DFT results

According to HSE06, tetragonal NaLi2PO4 (No. 121) has a net magnetic moment μ of 0.00 μB per atom.

At the r²SCAN level, tetragonal Li3V4As4 (No. 99) shows a D_calc of 4.45 g/cm^3, a decomposition energy ΔEd (compound minus competing phases) of 122 meV per atom, a cohesive energy per atom of 3.75 eV/atom and a total DOS at the Fermi energy of 0.34 per eV per atom.

According to r²SCAN, hexagonal Ta3VCo3 (No. 191) has a D_calc of 13.42 g/cm^3, a decomposition energy ΔEd (compound minus competing phases) of 64 meV per atom, a cohesive energy per atom of 6.24 eV/atom and a total DOS at the Fermi energy of 0.89 per eV per atom.

At the r²SCAN+rVV10 level, rhombohedral Li3Y2AsP2 (No. 166) shows a D_calc of 3.85 g/cm^3, a decomposition energy ΔEd (compound minus competing phases) of 20 meV per atom and a cohesive energy per atom of 4.29 eV/atom.

According to r²SCAN+rVV10, MnTe (P4/nmm) has a largest atomic magnetic moment of 4.19 Bohr magnetons, a saturation magnetization of 0.00 T and a FM stabilisation energy against the most favourable competing order of -340.2 meV per magnetic atom. Experiment gives MnTe (P63/mmc) an ordered moment of 4.35 μB (single crystal, for Mn, single-crystal neutron diffraction at 90 K).

At the r²SCAN+rVV10 level, Rb4PdC16Cl6 (Cm) shows a net magnetic moment μ of 0.00 μB per atom.

According to r²SCAN, monoclinic LiBeBO3 (No. 9) has an E_form of -2.68 eV/atom.

At the HSE06 level, orthorhombic CsCu2Cl3 (No. 63) shows a computed energy gap of 3.69 eV. Experimentally, CsCu2Cl3 (Cmcm) has an optical gap of 4.33 eV (film, 90 K, optical absorption).

At the r²SCAN+rVV10 level, rhombohedral Mn2NBr (No. 166) shows a net magnetic moment μ of 0.00 μB per atom.

At the PBEsol+U+V level, Ca2MnWO6 (R3) shows a d-state share of the valence band edge calculated with PBEsol+U+V of 25 %, a mean linear-response U of 7.07 eV and a mean extended Hubbard parameter V for metal–ligand pairs (linear response) of 1.14 eV.

According to r²SCAN, LiAsO3 (R-3) has an E_form of -1.66 eV/atom.

According to HSE06, monoclinic Cs4SnTe2Se (No. 8) has a computed Eg^dir of 2.64 eV.

According to r²SCAN, Na2Li2SnO4 (Cmcm) has a net magnetic moment μ of 0.00 μB per atom.

According to r²SCAN, NaCuAl2O4 (P-3m1) has a net magnetic moment μ of 0.00 μB per atom.

At the GGA-PBE level, hexagonal TiRuP (No. 189) shows a cell volume per atom of 13.8 Å³ per atom.

At the r²SCAN+rVV10 level, triclinic LiCuBr4 (No. 2) shows a D_calc of 4.43 g/cm^3, a decomposition energy ΔEd (compound minus competing phases) of 103 meV per atom and a cohesive energy per atom of 2.63 eV/atom.